According to PET-OMat-S (machine-learned potential), ringwoodite (Mg2O4Si) has a volume of 10 Å³ per atom. Experiment gives it a volume of 9.36 Å³/atom (diffraction).

According to MACE-MPA-0 (machine-learned potential), ordered Ba0.5Sr0.5Hf0.5Zr0.5O3 (P4/nmm, #129) has a formation energy of -3.4 eV per atom.

According to GGA-PBEsol, a two-dimensional crystal of ordered HfTe0.5Se0.5S (+1% biaxial strain in its plane) has an electron affinity of 5.0 eV.

At the MACE-MPA-0 (machine-learned potential) level, Rb2LaLuS4 (C2/m) shows a bulk modulus of 38 GPa.

At the HSE06@PBE level, AlAs3Ga2 (P3m1, #156) shows a computed band gap of 1.2 eV.

According to SevenNet-0 (machine-learned potential), HfTaGe2Si2 (C2) has a shear modulus (Hill average) of 53.66 GPa, a Young's modulus (Hill average) of 143.5 GPa, a Poisson's ratio (Hill average) of 0.337, a longitudinal speed of sound in a polycrystal of 4.776 km/s, a transverse speed of sound in a polycrystal of 2.369 km/s and an elastic Debye temperature of 312.6 K.

According to PBEsol+D3(BJ), CdSnTe2 (P4/mmm, #123) has a density of states within about 0.2 eV of the Fermi level of 0.233 states/eV per atom and a mean Fermi velocity of 6.887 10⁵ m/s.

At the GGA-PBE level, O8Ti3V (C222, #21) shows a computed band gap of 0.0 eV.